{"formula": "Mn2Ni3Ag", "sg": "P4/mmm", "xc": "PBEsol+SOC", "electronic DOS in a window of about ±0.2 eV centered on the Fermi energy [states/eV per atom]": 0.593, "maximum site-projected spin moment [μ_B]": 3.257, "highest atom-resolved orbital moment m_L in absolute value [μ_B]": 0.044}
{"formula": "Al2CaC2", "sg": "P-3m1", "xc": "r²SCAN", "unit-cell edge length a [angstrom]": 3.461, "lattice parameter c [angstrom]": 6.256, "D_calc [g cm⁻³]": 3.022, "mean distance to the closest neighbouring atom [angstrom]": 2.182, "minimum first-shell distance around Ca [angstrom]": 2.698, "longest center-to-vertex distance in the Ca coordination polyhedron [angstrom]": 3.037}
{"formula": "Zr7Cr", "sg": "Cmmm", "case": "on the lattice of Ta7Cr", "xc": "GGA-PBEsol", "electronic DOS in a window of about ±0.2 eV centered on the Fermi energy [states/eV per atom]": 1.208}
{"formula": "33R-silicon carbide", "case": "+1% biaxial strain in (11-20), no Poisson relaxation", "xc": "r²SCAN", "strain energy per atom [meV/atom]": 3.801, "avg. in-plane stress (+ = tension) [GPa]": 5.782}
{"formula": "Ir2LaSiAs", "sg": "I4mm", "xc": "LDA", "electronic DOS in a window of about ±0.2 eV centered on the Fermi energy [states/eV per atom]": 0.400}
{"formula": "cooperite (platinum(II) sulfide)", "case": "-2.4% biaxial strain in (110), no Poisson relaxation", "xc": "r²SCAN", "remark": "without LO-TO splitting", "top zone-centre optical mode [cm^-1]": 518}
{"formula": "LaHTeSe", "sg": "Pm", "xc": "HSE06+D3", "remark": "without LO-TO splitting", "top zone-centre optical mode [cm^-1]": 2378}
{"formula": "AlCdCuS3", "sg": "Cm", "case": "biaxially strained by -1% in the (001) plane", "xc": "DSH", "computed E_g [eV]": 2.6}
{"formula": "InCuNi2", "sg": "P4/mmm", "xc": "r2SCAN-L", "remark": "doubtful: it includes the strain energy of another functional's geometry", "E_f [eV/atom]": -0.1}
{"formula": "Mn3Cd5Se4Te4", "sg": "R3m", "xc": "MACE-MPA-0 (machine-learned potential)", "remark": "not the ground state", "V/N [A^3/atom]": 32}
{"formula": "SnCdCu2SeSTe2", "sg": "Cm", "xc": "BEEF-vdW", "electronic DOS in a window of about ±0.4 eV centered on the Fermi energy [states/eV per atom]": 0.194, "mixing energy relative to Cu2CdSnSe2Te2 and Cu2CdSnS2Te2 in the Fmm2 structure [meV/atom]": -2.059}
{"formula": "NiCoF2Br2", "sg": "Pm", "xc": "r2SCAN+rVV10", "maximum zone-centre phonon frequency ω_max of the modelled cell [cm^-1]": 388.4, "maximum site-projected spin moment [μ_B]": 2.607, "mixing energy relative to CoFBr and NiFBr in the P21/m structure [meV/atom]": 4.163}
{"formula": "Pt2Cs4S2TeSe", "sg": "Cm", "xc": "r²SCAN", "unit-cell edge length a [angstrom]": 8.764, "unit-cell edge length b [angstrom]": 10.81, "lattice parameter c [angstrom]": 7.634, "D_calc [g cm⁻³]": 6.096, "mean distance to the closest neighbouring atom [angstrom]": 2.893, "∠(a, c) of the conventional cell [deg]": 116.0}
{"formula": "nickel monoaluminide (NiAl)", "sg": "P6/mmm", "xc": "r²SCAN", "V/N [A^3/atom]": 14, "measured": "NiAl (Pm-3m): volume = 11.96 Å³/atom (diffraction)"}
{"formula": "NbLuSi", "sg": "P4/nmm", "case": "lattice parameters set to YNbSi values", "xc": "HSE", "electronic DOS in a window of about ±0.2 eV centered on the Fermi energy [states/eV per atom]": 0.869}
{"formula": "Y4Au3Li", "sg": "P4/mmm", "case": "+1.2% biaxial strain in the (001) plane", "xc": "PET-OMat-S (machine-learned potential)", "V/N [A^3/atom]": 24}